Computed values

We ran r2SCAN meta-GGA on Li₂B₃C₂N in Cmcm, #63 and found that its magnetic moment is 0.00 μB per atom.

When SnCuSi₃As₃ in Cm, #8 is calculated with r2SCAN meta-GGA, the V/N is 22.4 Å³/atom.

We ran r2SCAN meta-GGA on the (101) surface plane of Li₆Na₂KSb₃ in Immm, #71 and found that its IP is 2.48 eV.

When a neutral O vacancy in Ag4Ru4O13 in P2/c is calculated with r2SCAN meta-GGA, the vacancy-induced Δμ_tot is 0.00 μB.

When WMo2O6 in I4/m is calculated with r2SCAN+U, the ρ_calc is 5.89 g/cm^3 and the decomposition energy (negative if stable) is 104 meV per atom.

We ran HSE06 hybrid DFT on ordered In₀.₈₇₅Ga₀.₁₂₅P in F-43m, #216 and found that its calculated energy gap including spin-orbit interaction is 1.37 eV.

We ran r2SCAN+rVV10 on the (111) surface plane of TaAu₂AgTe₄ in P-42m, #111 and found that its specific surface energy is 0.53 J m⁻².

When antiperovskite Sr3SbN in Pm-3m is calculated with r2SCAN+rVV10, the bulk modulus is 52 GPa.

When type-I clathrate Ge in Pm-3n is calculated with r2SCAN meta-GGA, the bulk modulus is 62 GPa. When Ge (phase not stated) is measured, the bulk modulus is 77 GPa (powder, from equation-of-state fit, energy-dispersive X-ray diffraction).

When Ca3Mg2Ru2Si2 in I4/mmm is calculated with a learned potential, on slabs that it relaxed and DFT didn't, the weighted surface energy ⟨γ⟩ from the Wulff construction (slabs optimised with an ML potential, not with DFT) is 1.05 J m⁻², the surface area share of the dominant form in the equilibrium morphology (slabs relaxed by ML potential, not DFT) is 30 %, the equilibrium morphology flatness from MLFF-optimised slabs without DFT re-optimisation is 1.73, the elongation of the Wulff construction from slabs optimized with a machine learning interatomic potential but not with DFT is 1 and the Wulff particle sphericity Ψ (surface slabs relaxed by a machine-learning force field, not DFT) is 0.92.

When MoNa₄O₅ in P-1, #2 is calculated with r2SCAN meta-GGA, the modulus of rigidity (G) is 38 GPa and the Young's modulus is 92 GPa.

When Cs2AgSbBr6 double perovskite in Fm-3m is calculated with r2SCAN+rVV10, the formation energy is -1.24 eV per atom.

When the (010) surface plane of Pd₅TiMg₄ in Cmmm, #65 is calculated with r2SCAN meta-GGA, the work function is 4.14 eV.

When the (10-14) surface plane of Rh₃Mn₂Sb in P-3m1, #164 is calculated with r2SCAN meta-GGA, the work function is 4.48 eV.

When the (102) surface of Ba3Pd(PF6)8 in Amm2 is calculated with r2SCAN+rVV10 (remark: may be polar), the specific surface energy is 0.24 J m⁻².

We ran r2SCAN meta-GGA on Nb₂Ca₄O₉ in P2₁/c, #14 and found that its bulk modulus is 136 GPa.

We ran r2SCAN meta-GGA on Ga₃Pt₉Er₂ in C2/c, #15 and found that its formation energy is -0.95 eV per atom.

We ran DD-r2SCANH with spin-orbit coupling on ZnBe3Te4 in P3m1 and found that its energy by which the lowest direct gap exceeds the band gap with the DD-r2SCANH functional is 0.47 eV.

We ran r2SCAN+rVV10 on the (0001) surface plane of Si₅O₂₅P₆ in R-3, #148 (remark: may be polar) and found that its specific surface energy is 1.67 J m⁻².

We ran r2SCAN meta-GGA on δ-LiV2O5 in Cmcm and found that its calculated band gap is 0.65 eV.

When RuBaO₃ in P321, #150 is calculated with r2SCAN meta-GGA, the magnetic moment is 0.00 μB per atom. Experimentally, RuBaO3 (3C cubic perovskite, Pm-3m) has a saturation moment per atom of 0.16 μB.

We ran r2SCAN+rVV10 on BiSr₄Li₂AsTe₂ in Pmmn, #59 and found that its formation energy is -1.46 eV per atom.

When Ti₃Cr₃In₂Tl₄Se₁₆ in P-1, #2 is calculated with r2SCAN meta-GGA, the formation energy is -0.85 eV per atom.

When Os₄Pr₃Ge₁₃ in Pm-3n, #223 is calculated with r2SCAN meta-GGA, the V/N is 19.2 Å³/atom.